| Formula | Space group | Case | measured | Functional | Remark | Result |
|---|---|---|---|---|---|---|
| trigonal ordered Hf0.8Zr0.2S1.8Te0.2 | No. 156 | +1% equibiaxial strain in (0001), other strain components zero | - | rev-vdW-DF2 | - | D(E) averaged from about 0.4 eV below to about 0.4 eV above E_F 0.196 states/eV per atom; E_strained − E_unstrained 2.095 meV atom⁻¹; average in-plane normal stress (+ tensile, − compressive) 1.441 GPa |
| hexagonal intermetallic UPdGa | No. 189 | - | - | DFT (PBEsol) | - | net magnetization 0.70 μ_B/atom |
| orthorhombic intermetallic TiCo6Al6 | No. 71 | under biaxial strain of +1% in the (001) plane | - | DFT (PBEsol) | - | maximum distance from Ti to its first-shell neighbors 3.139 Å; relative change in the (001) interplanar spacing -0.778 % |
| rhombohedral lead bismuth sulfide PbBi2S4 | No. 166 | - | - | r2SCAN meta-GGA | doubtful: it includes the strain energy of another functional's geometry | enthalpy of formation -0.49 eV atom⁻¹ |
| rhombohedral intermetallic Co3AuSn6 | No. 166 | - | - | DFT (PBEsol) | - | enthalpy of formation -0.14 eV atom⁻¹ |
| monoclinic Cu2PbGeS2Se2 | No. 5 | - | - | MACE-MPA-0 (machine-learned potential) | - | bulk modulus 44 GPa |
| CO2 | P42/mnm | at 4 GPa | - | SOGGA11-X | - | theoretical minimum direct band gap 11.08 eV |
| tetragonal ordered Mg0.4Hg0.6Te | No. 119 | under biaxial strain of -0.8% in the (001) plane | - | SevenNet-0 (machine-learned potential) | - | atomic volume 35.8 Å3/atom |
| monoclinic bismuth manganite | No. 15 | FM | BiMnO3 (monoclinic perovskite, C2): ordered moment = 3.2 μB (for Mn, 20 K, neutron powder diffraction) | DFT (PBEsol) | - | D(E) averaged from about 0.4 eV below to about 0.4 eV above E_F 0.176 states/eV per atom; spin polarization near E_F 52.21 %; maximum spin magnetic moment on a single atom 3.771 μB |
| rhombohedral platinum sesquisulfide | No. 166 | at a pressure of 3 GPa | - | r²SCAN+D3(BJ) | - | atomic volume 16.9 Å3/atom |
| trigonal Zr2HfS2Se4 | No. 156 | under biaxial strain of -1.5% in the (0001) plane | - | r²SCAN+rVV10 | - | theoretical bandgap energy 0.37 eV |
| HfTiMoPd | P4mm | +2.4% biaxial strain in the (001) plane | - | PBEsol+DMFT | - | maximum PM-phase persistent d-shell moment 0.121 μB; largest instantaneous d-shell magnetic moment 1.739 μB; m*/m_band 1.112 |
| orthorhombic intermetallic TaNbCo3Ni3 | No. 38 | - | - | DFT-LDA | - | D(E) averaged from about 0.2 eV below to about 0.2 eV above E_F 0.839 states/eV per atom; maximum spin magnetic moment on a single atom 0.007 μB |
| monoclinic C2H5Cl | No. 14 | at a pressure of 3 GPa | C2H5Cl (P21/c) at ambient pressure: volume = 11.05 Å³/atom (120 K, diffraction) | r²SCAN+D3(BJ) | - | atomic volume 8.4 Å3/atom |
| tetragonal intermetallic CoPt3Ni4 | No. 123 | - | - | MS-PBEl | - | D(E) averaged from about 0.2 eV below to about 0.2 eV above E_F 0.958 states/eV per atom; spin polarization near E_F -56.68 %; maximum spin magnetic moment on a single atom 2.029 μB |
| tetragonal yttrium nickel zinc germanide Y2Ni3ZnGe4 | No. 115 | - | - | r2SCAN meta-GGA | - | lattice parameter a 4.059 Å; c lattice constant 9.850 Å; density 7.265 g/cm³; mean NN distance 2.508 Å; smallest first-neighbour distance of germanium 2.319 Å; maximum distance from Ge to its first-shell neighbors 2.475 Å |
| cubic barium titanium tantalum oxide Ba2TiTaO6 | No. 225 | at a pressure of 3 GPa | - | DFT (PBEsol) | - | theoretical bandgap energy 0.00 eV |
| tetragonal beryllium cadmium tin oxide BeCdSnO4 | No. 82 | - | - | SevenNet-0+D3(BJ) (machine-learned potential) | - | bulk modulus 79 GPa |
| trigonal intermetallic Fe7InAl4 | No. 164 | - | - | r2SCAN meta-GGA | - | enthalpy of formation -0.09 eV atom⁻¹ |
| MgCdZn2O4 | R3m | - | - | mBJ | - | effective mass of electrons 0.41 mₑ |
| Sc2Si4O11 | P-1 | at 3 GPa | - | GW (G0W0@HSE06) | - | theoretical minimum direct band gap 7.703 eV |
| monoclinic OsSe2Br12 | No. 12 | - | - | r²SCAN+rVV10 | - | net magnetization 0.13 μ_B/atom |
| orthorhombic ordered Sn0.25Ge0.75S | No. 47 | - | Sn0.25Ge0.75S (Pnma): band gap = 1.4 eV (nanostructure, diffuse reflectance) | r2SCAN meta-GGA | - | theoretical bandgap energy 0.00 eV |
| CoAuAgIn | I-4m2 | - | - | WC | - | D(E) averaged from about 0.4 eV below to about 0.4 eV above E_F 0.776 states/eV per atom; maximum spin magnetic moment on a single atom 1.252 μB |